1. Ni₂PtSi (I4/mcm): GGA-PBE E_form -0.50 eV per atom
2. SrRuP (P4/nmm): r²SCAN electron-phonon resistivity at 300 K 33.8 uOhm cm
3. Ca₃Cu₂O₅ (Immm): rev-vdW-DF2 total magnetic moment per atom 0.00 μB per atom
4. KHgAs (P4/nmm): HSE calculated bandgap 0.00 eV [experiment: KHgAs (P63/mmc): band gap 0.14 eV (single crystal, thermal activation fit of resistivity)]